Task: estimate the hybrid DFT (HSE06) result for the lithium barium fluoride Li$_3$Ba$_2$F$_7$ (P-42$_1$m, No. 113).
Answer: calculated min. direct gap 8.70 eV

Q: What does hybrid DFT (HSE06) give for Sn2(BF4)F3 (C2/c)?
A: The calculated min. direct gap is 5.34 eV.

Q: What does hybrid DFT (HSE06) give for Cs$_2$LiAsO$_4$ (Cmc2$_1$, No. 36)?
A: The calculated min. direct gap is 5.75 eV and the ρ is 4.46 g/cm³.

Q: What does hybrid DFT (HSE06) give for Li4CaSn4Te7 (P-3m1)?
A: The calculated min. direct gap is 1.03 eV.

Q: What does DFT (r2SCAN) give for the potassium thallium tungsten oxide KTlWO$_4$ (P-1, No. 2)?
A: The calculated min. direct gap is 4.55 eV and the calculated SOC-corrected band gap is 4.18 eV.

Task: estimate the hybrid DFT (HSE06) result for Pt2TeIBr (Imm2).
Answer: calculated min. direct gap 1.71 eV

Q: What does hybrid DFT (HSE06) give for Cs$_2$IBrF$_2$ (I4mm, No. 107)?
A: The calculated min. direct gap is 3.34 eV.

Q: What does hybrid DFT (HSE06) give for Ca6ZrO8 (Fm-3m)?
A: The calculated min. direct gap is 5.76 eV.

Q: What does hybrid DFT (HSE06) give for CsWO$_2$F$_3$ (Imma, No. 74)?
A: The calculated min. direct gap is 5.81 eV.

Q: What does hybrid DFT (HSE06) give for PdSe$_6$Br$_2$ (P-1, No. 2)?
A: The calculated min. direct gap is 1.51 eV.

Q: What does hybrid DFT (HSE06) give for Ba$_3$Cu$_2$Sc$_2$O$_5$S$_2$ (I4/mmm, No. 139)?
A: The calculated min. direct gap is 2.97 eV.
Experimentally, Ba3Cu2Sc2O5S2 (I4/mmm) has a band gap of 3.27 eV (powder, diffuse reflectance).

Task: estimate the hybrid DFT (HSE06) result for the sodium lithium tungsten oxide Na$_3$LiW$_2$O$_8$ (P1, No. 1).
Answer: calculated min. direct gap 5.51 eV

Task: estimate the hybrid DFT (HSE06) result for the thallium platinum bromide Tl$_2$PtBr$_4$ (I4/m, No. 87).
Answer: calculated min. direct gap 2.42 eV

Task: estimate the hybrid DFT (HSE06) result for K2NaGaH6 (Fm-3m).
Answer: calculated min. direct gap 2.51 eV

Q: What does DFT (r2SCAN) give for WO3 (R3)?
A: The calculated min. direct gap is 3.61 eV.
Experimentally, WO3 (P21/c) has a smallest direct gap of 3.5 eV (direct optical gap, photoelectrochemical).

Q: What does r2SCANh give for the zinc aluminum molybdenum oxide Zn$_4$Al$_4$Mo$_3$O$_{16}$ (P6$_3$mc, No. 186)?
A: The calculated min. direct gap is 2.60 eV and the ρ is 5.57 g/cm³.

Task: estimate the hybrid DFT (HSE06) result for the potassium zirconium selenide K$_4$ZrSe$_4$ (P-43m, No. 215).
Answer: calculated min. direct gap 3.66 eV

Task: estimate the hybrid DFT (HSE06) result for HBO$_2$ (P2$_1$, No. 4).
Answer: calculated min. direct gap 9.11 eV

Task: estimate the DFT (r2SCAN) result for GdGeSbO$_6$ (P312, No. 149).
Answer: calculated min. direct gap 4.49 eV

Q: What does hybrid DFT (HSE06) give for Fe2P-type BaCl$_2$?
A: The calculated min. direct gap is 5.86 eV.

Q: What does hybrid DFT (HSE06) give for Hg2GeSe4 (I-42m)?
A: The calculated min. direct gap is 1.38 eV.
Experimentally, Hg2GeSe4 (low-temperature tetragonal, I-4) has a band gap of 1.17 eV.

Q: What does hybrid DFT (HSE06) give for the calcium tin selenide CaSnSe$_2$ (R-3m, No. 166)?
A: The calculated min. direct gap is 1.45 eV, the ρ is 4.84 g/cm³ and the energy above the lowest-energy combination of other phases is 68 meV/atom.

Q: What does hybrid DFT (HSE06) give for Cs2Se (Pnma)?
A: The calculated min. direct gap is 2.92 eV.

Task: estimate the hybrid DFT (HSE06) result for the lithium cadmium antimonide Li$_4$CdSb$_2$ (Pmn2$_1$, No. 31).
Answer: calculated min. direct gap 1.32 eV